DFT results

| compound | space group | system | functional | remark | result | observed |
|---|---|---|---|---|---|---|
| monoclinic silver(I) carbonate | - | under biaxial strain of +1.5% in the (100) plane | PBEsol | - | longest distance from Ag to its first shell of neighbours 2.429 Å; strain normal to the (100) plane -1.575 % | - |
| CaMgPt<sub>6</sub>O<sub>8</sub> | Pm-3 | - | PBE | - | formation energy -0.95 eV per atom | - |
| In<sub>6</sub>WO<sub>12</sub> | R-3 | (0001)-plane biaxial strain: +4.5%, cell clamped out of plane | PBEsol | - | electron effective mass 0.21 electron masses | - |
| AlCl3 | C2/m | uniaxial strain ε = +1% along [010] | PBE+D3(BJ) | - | lattice constant a 5.918 Å; lattice constant b 10.38 Å; lattice constant c 6.165 Å; density 2.459 g/cm³; mean distance to the nearest neighbour 2.328 Å; shortest distance from Cl to its first shell of neighbours 2.325 Å | AlCl3 (C2/m): a = 5.914, b = 10.234, c = 6.148 Å (diffraction structure refinement, on the paper's own axes); unstrained AlCl3 (C2/m): density 2.4 g/cm³ (298 K) |
| BiScO<sub>3</sub> (bismuth scandium oxide) | Pnma | uniaxial strain ∥ [100]: +1.5% | PBEsol | - | longest distance from Sc to its first shell of neighbours 2.134 Å; mean transverse strain -0.469 % | - |
| Sr<sub>2</sub>GdAs<sub>2</sub>P<sub>4</sub> | P2<sub>1</sub>/c | - | PBE+U | - | largest spin moment on one atom 6.980 μB | - |
| AuInCr<sub>4</sub>S<sub>8</sub> | F-43m | NM calculation | LDA | doubtful: it includes the strain energy of another functional's geometry | energy relative to the ferromagnetic start 167.8 meV per Cr atom | - |
| ordered Si<sub>0.125</sub>Ge<sub>0.875</sub> | Cm | under biaxial strain of +2% in the (010) plane | r2SCAN | - | longest distance from Ge to its first shell of neighbours 2.512 Å; strain normal to the (010) plane -0.667 % | - |